- TlGaS2 (thallium gallium sulfide) [I4/mcm]: r2SCAN DOS near EF (about ±0.2 eV) 0.101 states/eV per atom
- ordered Hg0.4Zn0.6S0.4Te0.6 [R3m], [1-100]–[11-20] shear strain: +4.5%: r2SCAN strain-induced change in total energy 3.537 meV/atom, shear stress σs 0.936 GPa
- scheelite-type CaMoO4 [I41/a], -2% biaxial strain in the (001) plane: r2SCAN computed electronic band gap 3.8 eV [experiment: unstrained CaMoO4 (I41/a): band gap = 4.76 eV (single crystal, optical absorption edge)]
- magnesium lutetium niobium oxide (Mg2LuNbO6) [R3]: SevenNet-0 (machine-learned potential) frequency of the lowest Γ-point optical mode (negative values denote imaginary frequencies) 143.6 cm-1
- ordered Hf0.5Zr0.5Cu [P4mm]: r2SCAN+SOC DOS near EF (about ±0.2 eV) 0.544 states/eV per atom, average Fermi velocity 4.678 10⁵ m/s
- intermetallic SrCd4 [I4/mmm]: PET-MAD-S 1.6 (machine-learned potential) (remark: doubtful: it relaxed to a cell whose proportions differ from the given one's by over 8%) frequency of the lowest Γ-point optical mode (negative values denote imaginary frequencies) 42.85 cm-1
- LaNiBi [F-43m], +3.6% shear strain between [001] and [110]: LDA frequency of the lowest Γ-point optical mode (negative values denote imaginary frequencies) 111.8 cm-1
- InGeS3 [C2/m]: LDA formation energy from the elements -0.5 eV/atom
- Pb3Sn2S3Se2 [R3m]: revPBE0+SOC computed electronic band gap 1.3 eV
- Sr2ZnAgP2 [P-6m2]: r2SCAN DOS near EF (about ±0.2 eV) 0.507 states/eV per atom, direction-averaged ωp 3.069 eV, ħω_p,ab 3.649 eV, intraband plasma energy for polarisation parallel to the c axis 1.279 eV, ⟨ρλ⟩ (orientational average) 21.99 10⁻¹⁶ Ω m², in-plane ρ0 × λ (⊥ c) 16.13 10⁻¹⁶ Ω m²
- intermetallic LiRh2Al [Fm-3m]: LDA V/N 12 Å³/atom
- Li2SrTe2 [P-3m1]: evGW0@PBEsol computed electronic band gap 3.7 eV